Simulation summary

KAuTe2 (P4/mbm), no spin by r2SCAN+rVV10 → calculated smallest direct band-gap energy E_g,dir 1.07 eV
tetragonal Na2TiGeO5 (P4/nmm, tetragonal) by GGA-PBE → calculated smallest direct band-gap energy E_g,dir 3.46 eV
GdScWO6 (P321) by r2SCAN+U → calculated smallest direct band-gap energy E_g,dir 3.52 eV
rhombohedral Li3TlCl6 (R3, rhombohedral) by r2SCANh → calculated smallest direct band-gap energy E_g,dir 3.60 eV, calculated electronic band gap E_g with SOC included 3.50 eV, D_calc 3.44 g cm⁻³, decomposition energy (negative if stable) 11 meV per atom
Rb2SnTeO6 (P-31c) by HSE06 → calculated smallest direct band-gap energy E_g,dir 4.34 eV
chalcopyrite lithium indium diselenide by HSEsol → calculated smallest direct band-gap energy E_g,dir 2.56 eV, D_calc 4.55 g cm⁻³, decomposition energy (negative if stable) -68 meV per atom [expt.: LiInSe2 (orthorhombic, Pna21): band gap = 2.86 eV (direct), density = 4.47 g/cm³]
rhombohedral Rb2TlSb3 (R3m, rhombohedral) by HSEsol → calculated smallest direct band-gap energy E_g,dir 0.99 eV, D_calc 5.74 g cm⁻³
monoclinic Mg5Fe2H12 (Cm, monoclinic) by HSE06 → calculated smallest direct band-gap energy E_g,dir 2.41 eV
tetragonal CuMnTeO6 (P42nm, tetragonal) by HSE06 → calculated smallest direct band-gap energy E_g,dir 1.84 eV, D_calc 6.13 g cm⁻³
rhombohedral manganese orthotellurate (R-3, rhombohedral) by r2SCAN+U+rVV10 → calculated smallest direct band-gap energy E_g,dir 1.59 eV
cubic Cs2SCl6 (Fm-3m, cubic), spin-restricted by r²SCAN → calculated smallest direct band-gap energy E_g,dir 2.65 eV
orthorhombic mercuric bromide (Cmc21, orthorhombic) by r2SCAN+D4 → calculated smallest direct band-gap energy E_g,dir 2.79 eV [expt.: band gap = 3.3 eV]